{"compound": "K3BaSe2Cl", "space_group": "P4/mmm", "system": "neutral K interstitial, 28-atom cell", "method": "r2SCAN", "remark": "doubtful: the moment doesn't fit the electron count, so bands are partly filled on this k-mesh", "calculated largest E_g near the Fermi energy [eV]": 0.835, "calculated electronic gap between occupied and empty levels [eV]": 0.000}
{"compound": "rhombohedral InGaAl2O6", "space_group": "R3", "method": "PBE", "calculated largest E_g near the Fermi energy [eV]": 2.876, "calculated electronic gap between occupied and empty levels [eV]": 2.876}
{"compound": "SnPt2S6", "space_group": "P-3m1", "system": "neutral Pt interstitial, 36-atom cell", "method": "HSE06@PBE", "calculated largest E_g near the Fermi energy [eV]": 0.666, "calculated electronic gap between occupied and empty levels [eV]": 0.666}
{"compound": "orthorhombic ordered Ga0.4Al0.6P", "space_group": "Imm2", "system": "Ga(Al)^× (site 2 of 2), 30-atom cell", "method": "HSE06@PBE", "calculated largest E_g near the Fermi energy [eV]": 2.290, "calculated electronic gap between occupied and empty levels [eV]": 2.290}
{"compound": "InGaZnO4", "space_group": "Imma", "system": "neutral In-on-Ga antisite, 28-atom cell", "method": "HSE06", "calculated largest E_g near the Fermi energy [eV]": 3.409, "calculated electronic gap between occupied and empty levels [eV]": 3.409, "expt.": "undoped InGaZnO4 (R-3m): band gap = 3.27 eV (powder, optical gap)"}
{"compound": "monoclinic HfPtS4", "space_group": "C2/m", "system": "Vac(Pt)^×, 36-atom cell", "method": "rev-vdW-DF2", "calculated largest E_g near the Fermi energy [eV]": 0.802, "calculated electronic gap between occupied and empty levels [eV]": 0.000}
{"compound": "trigonal GeSi2", "space_group": "P3m1", "method": "SCAN", "calculated largest E_g near the Fermi energy [eV]": 0.640, "calculated electronic gap between occupied and empty levels [eV]": 0.640}
{"compound": "LiH", "space_group": "Fm-3m", "system": "Na substituting for Li, 1 in 27", "method": "r2SCAN", "calculated largest E_g near the Fermi energy [eV]": 3.737, "calculated electronic gap between occupied and empty levels [eV]": 3.737}